formula, space group, case, functional, average volume per atom [A^3/atom], measured
CoGePr, No. 129, -, r²SCAN, 21, volume = 19.67 Å³/atom (diffraction)
Ac2Si2S7, P-1, -, HSE, 24, -
beta-GeSe₂, -, -, r2SCAN+D4, 30, -
Co₂OsSc₁₂Si₂Sn, No. 71, -, r²SCAN, 20, -
SZr₂, No. 194, -, r2SCAN+rVV10, 20, -
Mg₃N₉Sc₇, No. 38, -, r²SCAN, 12, -
MgZrS2, P63/mmc, -, r²SCAN, 18, -
HfFe3Al2, P-3m1, -, r²SCAN, 14, -
Ga₂HeNa₆O₈, No. 1, NSP calculation, r²SCAN, 13, -
Ba₂N, No. 166, -, optB86b-vdW, 34, "volume = 35.03 Å³/atom (293 K, diffraction)"
HgCd3O4, I-42m, -, r2SCANh, 16, -
Co₃GeSc₂, No. 194, -, r²SCAN, 14, -
BiSnTa₉W₁₂, No. 129, -, r²SCAN, 18, -
Sc3Nb6C8, P-31m, -, r²SCAN, 12, -
F₄₈Fe₇PtZr₈, No. 12, -, r2SCAN+U, 16, -
alpha-Sr2V2O7, P-1, -, r²SCAN, 15, Sr2V2O7 (P41): volume = 14.50 Å³/atom (diffraction)